Simulation summary

Q: What does DD-r²SCANH with spin-orbit coupling give for BaBOF3 (P21/c)?
A: The calculated band gap is 11.98 eV.

Task: estimate the HSE06 result for Cs2Zn3S4 (P42/mcm).
Answer: calculated band gap 3.41 eV

Q: What does HSE06 give for cubic K2LiAlF6?
A: The calculated band gap is 10.37 eV.

Q: What does HSE06 give for Li2BaPbF6 (Fm-3m)?
A: The calculated band gap is 6.56 eV.

Task: estimate the r2SCAN result for Sr4HgO5 (C2).
Answer: calculated band gap 2.34 eV

Q: What does HSE06 give for BeCO3 (beryllium carbonate) (P212121)?
A: The calculated band gap is 7.94 eV.

Task: estimate the HSE06 result for AuTaS3 (Cmcm).
Answer: calculated band gap 0.29 eV

Task: estimate the HSE06 result for CsReF8 (P4/nmm).
Answer: calculated band gap 3.70 eV

Q: What does r²SCANh give for cubic perovskite rubidium trifluoromanganate?
A: The calculated band gap is 4.97 eV.

Q: What does r²SCAN+rVV10 give for (H3O)2MnF6 (P321)?
A: The calculated band gap is 3.74 eV.

Task: estimate the r²SCAN+U result for Fe5Ti3O14 (Cm).
Answer: calculated band gap 0.43 eV

Task: estimate the DD-r²SCANH result for α-potassium tetrahydridoborate (F-43m).
Answer: calculated band gap 9.79 eV

Task: estimate the HSE06 result for tetragonal strontium magnesium tungstate.
Answer: calculated band gap 4.49 eV
Experimentally, it has an optical gap of 3.6 eV (at room temperature, from the onset of optical absorption).

Task: estimate the r2SCAN result for FeBe2Al2 (C2/m).
Answer: calculated band gap 0.00 eV

Task: estimate the r2SCAN result for LuHf2TaO8 (P2/c).
Answer: calculated band gap 4.66 eV

Q: What does r²SCANh give for Ba2LuBiO6 (Fm-3m)?
A: The calculated band gap is 3.36 eV.

Task: estimate the HSE06 result for LiBaPb2MgF9 (Cm).
Answer: calculated band gap 6.07 eV

Q: What does HSE06 give for RbOH (rubidium hydroxide) (R3m)?
A: The calculated band gap is 5.08 eV.

Task: estimate the PBE result for LaBi3O6 (P31c).
Answer: calculated band gap 1.68 eV

Task: estimate the r2SCAN result for Ca2MgSb2 (P4/mbm) (ISPIN = 1).
Answer: calculated band gap 0.00 eV

Q: What does r2SCAN give for K2RuCuAs2 (P-4m2)?
A: The calculated band gap is 0.00 eV.

Q: What does HSE06+D3 give for Cs2WO2F4 (Cm)?
A: The calculated band gap is 6.00 eV.

Task: estimate the r2SCAN result for Ba(N3)2 (barium diazide) (I422).
Answer: calculated band gap 4.40 eV

Task: estimate the r2SCAN result for Cs2RbBiF6 (R3).
Answer: calculated band gap 5.30 eV